BF2 [P21/c], under 4 GPa; r2SCAN+D3(BJ); mean atomic volume 10.8 Å3/atom [experiment: BF2 (P21/c) at ambient pressure: volume 14.07 Å³/atom (diffraction)]